DFT results

Within DFT (PBEsol), Co2SSb2O [Pm] (+1.5% biaxial strain in the (010) plane) (remark: doubtful) is found to have a near-Fermi-level density of states (DOS, window half-width ≈ 0.2 eV) of 0.273 states/eV per atom.
Within DFT (r2SCAN), Cu2GeO4 [I-42m] (on the lattice of Cu2SiO4) is found to have a near-Fermi-level density of states (DOS, window half-width ≈ 0.2 eV) of 0.538 states/eV per atom.
PtCu₃ [P2/m, No. 10] was studied in revPBE, where its near-Fermi-level density of states (DOS, window half-width ≈ 0.2 eV) equals 0.393 states/eV per atom and its average Fermi velocity equals 6.343 10⁵ m/s.
Within DFT (PBE), TiReSi [P-62m, No. 189] (+1% uniaxial strain along [0001]) is found to have a near-Fermi-level density of states (DOS, window half-width ≈ 0.2 eV) of 0.253 states/eV per atom, an E(ε) − E(0) of 1.157 meV atom⁻¹ and a uniaxial normal stress (compression negative) of 2.540 GPa.
Within DFT (LDA), stannite Cu₂ZnGeTe₄ (remark: doubtful) is found to have a near-Fermi-level density of states (DOS, window half-width ≈ 0.2 eV) of 0.085 states/eV per atom.
Within DFT (r2SCAN), rock-salt LaP [Fm-3m] (remark: doubtful) is found to have a near-Fermi-level density of states (DOS, window half-width ≈ 0.2 eV) of 0.063 states/eV per atom.
Within WC, fluorite-type iridium(IV) oxide is found to have a near-Fermi-level density of states (DOS, window half-width ≈ 0.2 eV) of 0.464 states/eV per atom and an average Fermi velocity of 4.607 10⁵ m/s.
Pb₂BiVO₆ [P4/mmm, No. 123] was studied in PBE+rVV10L+U (remark: not the ground state), where its near-Fermi-level density of states (DOS, window half-width ≈ 0.2 eV) equals 0.054 states/eV per atom, its spin polarisation near the Fermi level equals 9.04 % and its highest spin magnetic moment among all atomic sites equals 1.033 μB.
Within DFT (LDA), CaPd2Si2 [I4/mmm] is found to have a near-Fermi-level density of states (DOS, window half-width ≈ 0.2 eV) of 0.523 states/eV per atom.
GaSn₄ [Ccce, No. 68] was studied in DFT (PBE) (remark: doubtful), where its near-Fermi-level density of states (DOS, window half-width ≈ 0.2 eV) equals 0.551 states/eV per atom.
ZrTiPd₂Si₄ [Pm, No. 6] (-2% biaxial strain in the (100) plane) was studied in vdW-DF-C09, where its near-Fermi-level density of states (DOS, window half-width ≈ 0.2 eV) equals 0.315 states/eV per atom.
ordered PtGe₀.₅Si₀.₅ [Pmc2₁, No. 26] (+1% biaxial strain in the (001) plane) was studied in PW91, where its near-Fermi-level density of states (DOS, window half-width ≈ 0.2 eV) equals 0.241 states/eV per atom.
Cu₂AsBr [P3m1, No. 156] (+3% uniaxial strain along [11-20]) was studied in DFT (r2SCAN), where its near-Fermi-level density of states (DOS, window half-width ≈ 0.2 eV) equals 0.309 states/eV per atom and its average Fermi velocity equals 5.613 10⁵ m/s.
YAl3 [Fm-3m] was studied in DFT (PBE), where its near-Fermi-level density of states (DOS, window half-width ≈ 0.2 eV) equals 0.609 states/eV per atom, its average Fermi velocity equals 7.259 10⁵ m/s, its ħω_p (directional average) equals 7.071 eV and its ρ × λ (directional average) equals 7.895 10⁻¹⁶ Ω m².
TiReSe₃Te [P3m1, No. 156] (at 6 GPa) was studied in r²SCAN+D3(BJ), where its near-Fermi-level density of states (DOS, window half-width ≈ 0.2 eV) equals 0.632 states/eV per atom.
Ga4Se3Te3 [C2/m] (on the lattice of Sb4Se3Te3) was studied in DFT (LDA), where its near-Fermi-level density of states (DOS, window half-width ≈ 0.2 eV) equals 0.463 states/eV per atom.
Ni5Ge2Al3 [P4/mmm] was studied in DFT (r2SCAN), where its near-Fermi-level density of states (DOS, window half-width ≈ 0.2 eV) equals 0.395 states/eV per atom.
Within PW91, Ti₃Co₅ [Im-3m, No. 229] is found to have a near-Fermi-level density of states (DOS, window half-width ≈ 0.2 eV) of 1.414 states/eV per atom, a spin polarisation near the Fermi level of -52.53 % and a highest spin magnetic moment among all atomic sites of 0.797 μB.
Within DFT (PBEsol), NaSn₃ [Pm-3m, No. 221] (+2.4% uniaxial strain along [001], other dimensions held) is found to have a near-Fermi-level density of states (DOS, window half-width ≈ 0.2 eV) of 0.439 states/eV per atom, an E(ε) − E(0) of 2.690 meV atom⁻¹ and a uniaxial normal stress (compression negative) of 1.278 GPa.
Within DFT (r2SCAN), Ni₂MnIn [Fm-3m, No. 225] is found to have a near-Fermi-level density of states (DOS, window half-width ≈ 0.2 eV) of 0.712 states/eV per atom, an average Fermi velocity of 4.353 10⁵ m/s, a spin polarisation near the Fermi level of -51.88 % and a highest spin magnetic moment among all atomic sites of 3.855 μB. Experimentally, it has an ordered moment of 3.7 μB (for Mn, 15 K, XMCD).
Ta₂W₃CN₄ [Cm, No. 8] was studied in DFT (PBE), where its near-Fermi-level density of states (DOS, window half-width ≈ 0.2 eV) equals 0.352 states/eV per atom.
Within DFT (PBEsol), CuTiO2 [R-3m] (+4.5% biaxial strain in the (0001) plane) is found to have a near-Fermi-level density of states (DOS, window half-width ≈ 0.2 eV) of 0.806 states/eV per atom, an average Fermi velocity of 2.051 10⁵ m/s, an E(ε) − E(0) of 29.39 meV atom⁻¹ and a mean biaxial stress (tension positive) of 8.352 GPa.
HfTa₃C₄ [C2/m, No. 12] (+2% biaxial strain in the (100) plane) was studied in MS2, where its near-Fermi-level density of states (DOS, window half-width ≈ 0.2 eV) equals 0.303 states/eV per atom.
BaCo₂ZrO₆ [P4/mmm, No. 123] was studied in DFT (PBE) (remark: doubtful), where its near-Fermi-level density of states (DOS, window half-width ≈ 0.2 eV) equals 0.508 states/eV per atom.